Computed values

K2NiF4-type rubidium tetrafluorozincate by DFT (r2SCAN) (remark: without LO-TO splitting) -> maximum zone-center phonon frequency (no LO-TO splitting) 371 1/cm
TaNbO2I4 (space group Cm) by HSE06+D3 -> computed electronic band gap 1.7 eV
ZnCdO2 (space group P4/mmm) by vdW-DF2 -> cell volume per atom 13 Å3/atom
trigonal Hf₂SnS₄Se₂ (space group #164), strained +3.6% in shear between [0001] and [11̄00] by r²SCAN+D3(BJ) -> wavenumber of the lowest-lying optical phonon at the Brillouin zone centre (negative if imaginary) 12.91 1/cm
CoPt3 (space group Pm-3m) by DFT-PBEsol (remark: without LO-TO splitting) -> maximum zone-center phonon frequency (no LO-TO splitting) 205 1/cm
orthorhombic LaNiIn₂Si (space group #44), with the lattice vectors of LaPdIn₂Si by DFT (LDA) -> N(E) within ~0.2 eV of EF 0.308 states/eV per atom
rhombohedral ordered W₀.₅Mo₀.₅O₃ (space group #160), [0001] axis strained uniaxially by -1% by AM05 -> energy difference ΔE with respect to the unstrained lattice 0.719 meV per atom, applied uniaxial stress (σ > 0 for tension) -1.453 GPa
Ca4Cl5F3 (space group Pm) by DFT-PBEsol (remark: doubtful) -> harmonic mean of the directional hole effective masses 3.218 m_0
orthorhombic ordered Sn₀.₂₅Ge₀.₂₅Si₀.₅O₂ (space group #35) by DFT (LDA) -> cell volume per atom 9 Å3/atom
wurtzite cadmium monosulfide (space group #186), [0001] axis strained uniaxially by +3% by DD-r²SCANH -> computed Eg^dir 2.426 eV [lab value: unstrained CdS (P63mc): band gap = 2.4 eV (bulk)]
tetragonal Rb₂CdF₄ (space group #139), biaxially strained by +1.6% in the (001) plane, cell otherwise fixed by DFT (r2SCAN) -> mean nearest-neighbour distance 2.369 Å, d_min(Cd–first shell) 2.201 Å, maximum first-shell bond length around cadmium 2.240 Å
hexagonal elemental thallium (space group #194) by DFT-PBEsol -> elastic stiffness coefficient c13 30.09 GPa, elastic stiffness coefficient c33 61.92 GPa, elastic stiffness coefficient c44 9.73 GPa, Poisson's ratio from the Hill-averaged bulk and shear moduli 0.418, aggregate compressional wave velocity VP 1.940 km/s, aggregate shear-wave velocity VS 0.730 km/s [lab value: C13 = 29 GPa (single crystal, 300 K, ultrasonic pulse-echo), C33 = 52.8 GPa (single crystal, 300 K), C44 = 7.2 GPa (α-Tl, hcp), Poisson's ratio = 0.45 (α-Tl, hcp), longitudinal speed of sound = 1630 m/s (293 K), transverse speed of sound = 480 m/s]